DFT results

DFT (PBEsol) predicts that CaO6Ru2Sr (P4/mmm, tetragonal) (remark: doubtful) has a density of electronic states g(E) within roughly 0.2 eV on either side of the Fermi level of 0.511 states/eV per atom and a spin polarization around the Fermi energy of 1.36 %.
DFT (PBEsol) gives CoNi2Si6 (Immm, orthorhombic) a density of electronic states g(E) within roughly 0.2 eV on either side of the Fermi level of 0.149 states/eV per atom.
DFT (PBEsol) predicts that AlB2-type B2V (P6/mmm, hexagonal) (-3% biaxial strain in the (0001) plane) has a density of electronic states g(E) within roughly 0.2 eV on either side of the Fermi level of 0.411 states/eV per atom, a mean magnitude of the group velocity on the Fermi surface of 4.995 10⁵ m/s, a total energy per atom referenced to zero strain of 34.84 meV/atom and a mean biaxial stress (tension positive) of -25.17 GPa.
DFT (PBE) predicts that PtIr3Si4 (P4mm) (on the lattice of PtNi3Si4) has a density of electronic states g(E) within roughly 0.2 eV on either side of the Fermi level of 0.545 states/eV per atom.
rSCAN predicts that BiSbZr6 (P-6m2, hexagonal) has a density of electronic states g(E) within roughly 0.2 eV on either side of the Fermi level of 1.141 states/eV per atom.
DFT (PBEsol) predicts that Cl3CrCs (P63/mmc, hexagonal) (on the lattice of CsCuCl3) has a density of electronic states g(E) within roughly 0.2 eV on either side of the Fermi level of 0.504 states/eV per atom, a spin polarization around the Fermi energy of 94.91 % and a largest on-site spin moment of 3.372 μ_B. In the lab, unstrained Cl3CrCs (phase not stated) shows an ordered moment of 3.2 μB (for Cr, neutron diffraction).
DFT (PBEsol) gives AlC2Cr4Sn (P-6m2, hexagonal) a density of electronic states g(E) within roughly 0.2 eV on either side of the Fermi level of 0.940 states/eV per atom, a spin polarization around the Fermi energy of -6.54 % and a largest on-site spin moment of 0.501 μ_B.
DFT (PBE) gives PbSi (P3m1, trigonal) a density of electronic states g(E) within roughly 0.2 eV on either side of the Fermi level of 0.407 states/eV per atom.
DFT (PBEsol) predicts that rock-salt InAs (Fm-3m) (+1.6% biaxial strain in the (111) plane) has a density of electronic states g(E) within roughly 0.2 eV on either side of the Fermi level of 0.553 states/eV per atom, a mean magnitude of the group velocity on the Fermi surface of 8.477 10⁵ m/s, a total energy per atom referenced to zero strain of 3.292 meV/atom and a mean biaxial stress (tension positive) of 1.399 GPa.
DFT (PBE) gives InAuNiSn (P3m1) a density of electronic states g(E) within roughly 0.2 eV on either side of the Fermi level of 0.533 states/eV per atom, a mean magnitude of the group velocity on the Fermi surface of 7.323 10⁵ m/s, a direction-averaged Drude plasma frequency of 6.691 eV, a bare in-plane plasma frequency ωp,ab of 7.416 eV, a Drude plasma frequency for light polarized along c of 4.933 eV and a ρ0λ averaged over transport directions of 9.398 10⁻¹⁶ Ω m².
revTPSS predicts that As2V (P6222, hexagonal) (on the lattice of VSi2) has a density of electronic states g(E) within roughly 0.2 eV on either side of the Fermi level of 0.591 states/eV per atom.
DFT (PBEsol) gives MoPt (P-6m2, hexagonal) a density of electronic states g(E) within roughly 0.2 eV on either side of the Fermi level of 0.757 states/eV per atom and a mean magnitude of the group velocity on the Fermi surface of 5.664 10⁵ m/s.
DFT (PBE) gives Sr2SbVO6 (Pm) (-2% uniaxial strain along [100]) a density of electronic states g(E) within roughly 0.2 eV on either side of the Fermi level of 0.193 states/eV per atom, a spin polarization around the Fermi energy of 75.27 %, a largest on-site spin moment of 0.641 μ_B, a total energy per atom referenced to zero strain of 1.744 meV/atom and a uniaxial normal stress (compression negative) of -1.548 GPa.
LAK gives Ni (+2.4% biaxial strain in the (111) plane) a density of electronic states g(E) within roughly 0.2 eV on either side of the Fermi level of 1.168 states/eV per atom, a mean magnitude of the group velocity on the Fermi surface of 3.620 10⁵ m/s, a spin polarization around the Fermi energy of -77.55 % and a largest on-site spin moment of 0.847 μ_B. Measurements on unstrained Ni (Fm-3m) find an ordered moment of 0.62 μB (for Ni, neutron scattering).
DFT (PBEsol) predicts that IrThZn (P-62m, hexagonal) has a density of electronic states g(E) within roughly 0.2 eV on either side of the Fermi level of 0.658 states/eV per atom.
revPBE gives Ag4Cu3Al (Pmm2) a density of electronic states g(E) within roughly 0.2 eV on either side of the Fermi level of 0.290 states/eV per atom.
DFT (PBE) gives a sheet of TaTe2 (+4.5% biaxial strain in its plane) a density of electronic states g(E) within roughly 0.2 eV on either side of the Fermi level of 0.891 states/eV per atom, a total energy per atom referenced to zero strain of 47.03 meV/atom and an average in-plane stress (tensile positive) of 3.851 N/m.
rVV10 predicts that PtS2 (P63/mmc, hexagonal) has a density of electronic states g(E) within roughly 0.2 eV on either side of the Fermi level of 0.690 states/eV per atom and an energy relative to the 1T phase of 542.2 meV/atom.
vdW-DF predicts that Au2Hf (I4/mmm, tetragonal) has a density of electronic states g(E) within roughly 0.2 eV on either side of the Fermi level of 0.592 states/eV per atom and a mean magnitude of the group velocity on the Fermi surface of 3.061 10⁵ m/s.
DFT-LDA gives hexagonal FeTe (P63/mmc) (+1% uniaxial strain along [0001], other dimensions held) a density of electronic states g(E) within roughly 0.2 eV on either side of the Fermi level of 1.030 states/eV per atom, a mean magnitude of the group velocity on the Fermi surface of 2.736 10⁵ m/s, a spin polarization around the Fermi energy of -40.45 % and a largest on-site spin moment of 2.083 μ_B. Experiment gives unstrained FeTe (P4/nmm) an ordered moment of 2 μB (for Fe, approximate value, slight excess Fe, neutron diffraction).
revPBE predicts that Ge3PdPt5 (Amm2, orthorhombic) (+3.6% shear strain between [100] and [001]) has a density of electronic states g(E) within roughly 0.2 eV on either side of the Fermi level of 0.214 states/eV per atom.
DFT (PBEsol) gives Sc2Y (R-3m) a density of electronic states g(E) within roughly 0.2 eV on either side of the Fermi level of 1.639 states/eV per atom and a mean magnitude of the group velocity on the Fermi surface of 2.197 10⁵ m/s.
DFT (PBE) predicts that I3Rb (I4/mmm, tetragonal) (remark: doubtful: it relaxed to a cell whose proportions differ from the given one's by over 8%) has a density of electronic states g(E) within roughly 0.2 eV on either side of the Fermi level of 1.006 states/eV per atom, a mean magnitude of the group velocity on the Fermi surface of 3.818 10⁵ m/s, a C11 of 26.63 GPa, a C12 of 21.70 GPa, a C13 of 2.10 GPa and a C33 of 0.97 GPa.
DFT (PBEsol) gives AlGaTi2 (P4/mmm, tetragonal) a density of electronic states g(E) within roughly 0.2 eV on either side of the Fermi level of 0.793 states/eV per atom.